PBE gives ordered Si₀.₇₅Sn₀.₂₅ (P-4m2) (biaxial ε∥ = +1.6%, (001) plane) (remark: without LO-TO splitting) a highest zone-center phonon of 429 cm⁻¹. PBEsol predicts that NaO₃I (P2₁3) (remark: without LO-TO splitting) has a highest zone-center phonon of 773 cm⁻¹. rev-vdW-DF2 gives ordered W₀.₅Mo₀.₅S₂ (P-6m2) (remark: without LO-TO splitting) a highest zone-center phonon of 459 cm⁻¹. Stillinger-Weber (force field) gives Cd₂HgTe₃ (I-4m2) (biaxial ε∥ = -0.8%, (001) plane) (remark: without LO-TO splitting) a highest zone-center phonon of 200 cm⁻¹. PBEsol predicts that YF3 (R-3c) (remark: without LO-TO splitting) has a highest zone-center phonon of 589 cm⁻¹. Experiment gives YF3 (Pnma) a highest zone-centre phonon of 514 cm⁻¹ (295 K, polarized Raman). PBEsol predicts that LiNbO2 (P63/mmc) (+1% biaxial strain in the (11-20) plane) (remark: without LO-TO splitting) has a highest zone-center phonon of 696 cm⁻¹. PBEsol gives MgHgZnS₃ (P3m1) (biaxial ε∥ = -2.4%, (0001) plane) (remark: without LO-TO splitting) a highest zone-center phonon of 377 cm⁻¹. MACE-MPA-0 (machine-learned potential) predicts that In3AlO6 (R3) (remark: without LO-TO splitting) has a highest zone-center phonon of 607 cm⁻¹. LDA predicts that ZnSiN2 (P3m1) (+1.2% biaxial strain in the (0001) plane) (remark: without LO-TO splitting) has a highest zone-center phonon of 1010 cm⁻¹. PBE+D3 gives zinc-blende InP (F-43m) (remark: without LO-TO splitting) a highest zone-center phonon of 290 cm⁻¹. Experiment gives it a highest zone-centre phonon of 304 cm⁻¹ (at room temperature, by Raman scattering, on a single crystal). SevenNet-l3i5 (machine-learned potential) gives cubic LaAlO3 (Pm-3m) (-4.5% uniaxial strain along [111], other dimensions held) (remark: without LO-TO splitting) a highest zone-center phonon of 698 cm⁻¹. r2SCAN predicts that marcasite-type NiSb₂ (biaxial ε∥ = -0.8%, (010) plane) (remark: without LO-TO splitting) has a highest zone-center phonon of 243 cm⁻¹. PBEsol predicts that α-CsPbI₃ (remark: without LO-TO splitting) has a highest zone-center phonon of 77 cm⁻¹. PBEsol predicts that purple plague (AuAl₂) (remark: without LO-TO splitting) has a highest zone-center phonon of 266 cm⁻¹. AM05 predicts that GeS (R3m) (remark: without LO-TO splitting) has a highest zone-center phonon of 173 cm⁻¹. PET-OMat-S (machine-learned potential) gives GaBP₂ (P3m1) (biaxially strained by +1.6% in the (0001) plane, cell otherwise fixed) (remark: without LO-TO splitting) a highest zone-center phonon of 674 cm⁻¹. PET-OMAD-S (machine-learned potential) predicts that Ga₂AlBi₃ (P-3m1) (remark: without LO-TO splitting) has a highest zone-center phonon of 166 cm⁻¹. SevenNet-0+D3(BJ) (machine-learned potential) predicts that Cu₂BiSbO₄ (P2₁/m) (remark: without LO-TO splitting) has a highest zone-center phonon of 553 cm⁻¹. GFN1-xTB (tight binding) predicts that Ti4VCN4 (R3m) (remark: without LO-TO splitting) has a highest zone-center phonon of 545 cm⁻¹. PBEsol predicts that CdHgSTe (P3m1) (+1.6% biaxial strain in the (0001) plane) (remark: without LO-TO splitting) has a highest zone-center phonon of 254 cm⁻¹. optB88-vdW gives ordered In₀.₅Ga₀.₅P₀.₅Sb₀.₅ (R3m) (remark: without LO-TO splitting) a highest zone-center phonon of 311 cm⁻¹. r²SCAN+rVV10 predicts that ordered PbZr₀.₅Ti₀.₅O₃ (P4mm) (biaxially strained by +2.4% in the (001) plane, cell otherwise fixed) (remark: without LO-TO splitting) has a highest zone-center phonon of 802 cm⁻¹. SevenNet-l3i5+D3(BJ) (machine-learned potential) gives ordered Hg₀.₁₂₅Zn₀.₈₇₅S₀.₇₅Se₀.₂₅ (Cm) (remark: without LO-TO splitting) a highest zone-center phonon of 328 cm⁻¹. PBE predicts that zincblende BeS (F-43m) (-2% axial strain in the [001] direction) (remark: without LO-TO splitting) has a highest zone-center phonon of 564 cm⁻¹. PBE gives zincblende Si₀.₅Ge₀.₅ (F-43m) (biaxial ε∥ = -1.5%, (001) plane) (remark: without LO-TO splitting) a highest zone-center phonon of 408 cm⁻¹. In experiments on Si0.5Ge0.5 (diamond-type random alloy, Fd-3m), the highest zone-centre phonon is 490 cm⁻¹ (film, 300 K, Raman scattering). PBEsol predicts that AlInGa₄As₆ (Cm) (biaxial ε∥ = +2.4%, (001) plane) (remark: without LO-TO splitting) has a highest zone-center phonon of 339 cm⁻¹. PBE predicts that ordered PbTe₀.₅S₀.₅ (R-3m) (biaxial ε∥ = +3%, (0001) plane) (remark: without LO-TO splitting) has a highest zone-center phonon of 151 cm⁻¹. SevenNet-0+D3(BJ) (machine-learned potential) predicts that ordered Sn₀.₅Si₀.₅O₂ (C2) (remark: without LO-TO splitting) has a highest zone-center phonon of 1127 cm⁻¹. PET-OMat-S (machine-learned potential) gives Sc₂AlGa₃N₆ (P2/m) (remark: without LO-TO splitting) a highest zone-center phonon of 692 cm⁻¹. MACE-MPA-0+D3(BJ) (machine-learned potential) predicts that Gd₂O₂Se (I4/mmm) (in the Gd₂O₂Te lattice) (remark: without LO-TO splitting) has a highest zone-center phonon of 487 cm⁻¹. r2SCAN gives GePb3 (P2/m) (remark: without LO-TO splitting) a highest zone-center phonon of 179 cm⁻¹. PBEsol predicts that ordered Mg₀.₅Cd₀.₅Te (R3m) (in the MgZnTe₂ lattice) (remark: without LO-TO splitting) has a highest zone-center phonon of 288 cm⁻¹.